First-principles data

| Formula | Space group | Case | experiment | Method | Calculated electronic band gap [eV] |
|---|---|---|---|---|---|
| tetragonal O11Ra5Sc4 | #139 | - | - | HSE06 | 3.0 |
| LuPS | Pnma | - | - | r²SCAN | 0.0 |
| orthorhombic trisodium orthovanadate (Na3VO4) | #62 | - | - | HSE06 | 5.6 |
| tetragonal thorium nitride chloride (ThNCl) | #129 | - | band gap 3.79 eV (UV-vis diffuse reflectance) | HSE06 | 3.5 |
| monoclinic C2CaO8Zn3 | #11 | - | - | HSE06 | 4.9 |
| AlOBr | Pmmn | - | - | HSE06+D3 | 5.7 |
| spinel ZnGa2O4 | Fd-3m | - | - | DD-r2SCANH with spin-orbit coupling | 5.6 |
| NaTe2O4Cl | P4/mmm | - | - | QSGW | 2.6 |
| gamma-Ge3N4 | Fd-3m | - | - | HSE06 | 3.5 |
| K2NiF4-type HfO4Sr2 | - | - | - | r²SCAN | 4.3 |
| orthorhombic silicon(IV) sulfide (SiS2) | #24 | - | - | r²SCAN | 2.8 |
| trigonal Al2CuNi | #164 | - | - | r²SCAN | 0.0 |
| hexagonal Cu2La | #191 | - | - | PBE | 0.0 |
| tetragonal K4O5S | #82 | - | - | r²SCAN | 2.1 |
| orthorhombic Ag2I3Li | #44 | - | - | HSE06 | 3.2 |
| ThCr2Si2-type Co2ScSi2 | - | - | - | r²SCAN | 0.0 |
| tetragonal Ba5Ge3H | #140 | - | - | r2SCAN+rVV10 | 0.0 |
| monoclinic Cu3KS2 | #12 | - | band gap 1.46 eV (powder, UV-vis absorption) | r²SCAN | 0.8 |
| monoclinic F7LaPb2 | #12 | NSP calculation | - | r²SCAN | 5.0 |
| HgCd2Cl6 | R-3m | - | - | HSE06 | 3.6 |
| trigonal manganous chloride (MnCl2) | #164 | - | - | r2SCAN+U | 4.0 |
| orthorhombic ClRbSnTe | #31 | - | - | HSE06 | 1.3 |
| tetragonal As2Ni2Rb | #139 | - | - | r²SCAN | 0.0 |
| orthorhombic ordered Na0.25Li0.75H | #65 | - | - | HSE06 | 4.5 |